Computed values

We ran PET-MAD-S 1.6 (machine-learned potential) on Nb3Au (Cmmm, no. 65) and found that its formation energy is -0.07 eV/atom.
We ran r²SCAN on BaScCu2Ge2 (P-3m1) (on the lattice of BaYCu2Ge2) and found that its mean distance to the nearest neighbour is 2.745 Å and its mean distance from the Sc site to its 12 nearest neighbours is 2.878 Å.
We ran optB88-vdW on 8H-silicon carbide and found that its volume is 10.5 Å³/atom. As measured, it has a volume of 10.34 Å³/atom (8-layer polytype, diffraction).
We ran SCAN+rVV10 on Mg4Zn3O7 (I4/mmm) and found that its hole mass (harmonic mean over directions) is 0.826 m_e.
When CmPd2 (Fd-3m, no. 227) is calculated with GGA-PBEsol (remark: not the ground state), the magnetic moment is 2.33 μB/atom.
When YLuV2O8 (I-4, no. 82) is calculated with TASK, the computed band gap is 3.40 eV.
When Ge8SnSi (Cm, no. 8) is calculated with r2SCAN+rVV10 (remark: doubtful: it includes the strain energy of another functional's geometry), the formation energy is 0.03 eV/atom.
When KCuO (Cmcm) is calculated with GGA-PBEsol (remark: doubtful), the electron effective mass is 1.16 m_e.
When Ca2AsP3N8 (P1) is calculated with GGA-PBEsol, the mean electronic relative permittivity is 4.684 and the long-wavelength refractive index (mean over directions) is 2.164.
When Ge3S2Se3Te (P3m1, no. 156) (constrained to the Hf3S2Se3Te lattice) is calculated with r2SCAN-L, the density of states within about 0.2 eV of the Fermi level is 0.422 states/eV per atom.
When W2Ti4C5Si (P3m1, no. 156) is calculated with HSE (remark: doubtful: it includes the strain energy of another functional's geometry), the formation energy is -0.25 eV/atom.
When AlGaSe5 (I-4, no. 82) (under 1 GPa) is calculated with r2SCAN+D3(BJ)-ATM, the lowest optical phonon at the zone centre (negative if imaginary) is 93.90 cm⁻¹, the mean electronic relative permittivity is 9.386, the long-wavelength refractive index (mean over directions) is 3.064 and the birefringence (extraordinary less ordinary index) is -0.702.
When AlIn3Ge2S2 (C2, no. 5) is calculated with HSE, the volume is 26.3 Å³/atom.
We ran r²SCAN on Cu2HgPbSSe3 (Cm, no. 8) and found that its volume is 24.7 Å³/atom.
We ran GGA-PBEsol on Sc3In2AgSe8 (R3m, no. 160) and found that its lowest optical phonon at the zone centre (negative if imaginary) is 40.19 cm⁻¹.
When CsNaGe2H6 (Pm) is calculated with r2SCAN+D3(BJ), the electron effective mass is 0.53 m_e.